crystal  symmetry  theory  result  observed
α-MnSe  Fm-3m  HSE06  theoretical minimum direct band gap 3.06 eV  MnSe (F-43m): band gap 3.4 eV (film)
MnBaSbF  P4/nmm, No. 129  HSE06  theoretical bandgap energy 1.5 eV  -
PtMnBr₆  R3̄, No. 148  r²SCAN+U+rVV10  maximum local magnetic moment 4.52 μB; spontaneous magnetization 0.00 T; E(lowest non-FM order) − E(FM) -7 meV per magnetic atom  -
Sn₂AlCuP₄  I4̄2m, No. 121  the Wannier-Mott model (on r²SCAN's masses and permittivity)  Wannier-Mott exciton radius 79.4 Å; exciton binding energy E_b (Wannier–Mott model) 0.008 eV  -
TaAlZn₂N₄  I4̄, No. 82  r2SCAN  crystal density 6.85 g/cm³; energy above the lowest-energy combination of other phases 1 meV/atom; atomisation energy per atom 5.13 eV/atom  -
Pd₂SrSi₂  I4/mmm, No. 139  r2SCAN  flat-surface solar absorptance 36 %; quasi-static Q_LSPR (−ε_1/ε_2) at 633 nm 1.00; reflectance (633 nm) 67 %; visible light transmittance of a film 10 nm thick 51 %; absolute reflectance anisotropy between polarizations at 633 nm 18 points; ratio of the second-largest to the largest principal plasma energy 0.94  -
Ta2NbN3S3  P-1  r²SCAN, averaged at 300 K  ⟨m_h*⟩ 0.29 m0  -
CsLaHg2Zn2  P-3m1  r2SCAN  ΔH_f -0.3 eV/atom  -
BaNaRbH₄  I4mm, No. 107  r2SCAN  crystal density 3.14 g/cm³; energy above the lowest-energy combination of other phases 5 meV/atom; atomisation energy per atom 2.31 eV/atom  -
Pd₂LuBaP₂  P6₃/mmc, No. 194  r2SCAN  crystal density 7.70 g/cm³; energy above the lowest-energy combination of other phases 27 meV/atom; atomisation energy per atom 4.75 eV/atom; total DOS at the Fermi energy 0.28 per eV per atom  -
ordered Cs₀.₅Na₀.₅AuTe  Ibam, No. 72  r2SCAN  total (electronic + ionic) dielectric constant 8  -
AlLiTe₂  P3m1, No. 156  r²SCAN+D4  ΔH_f -0.7 eV/atom  -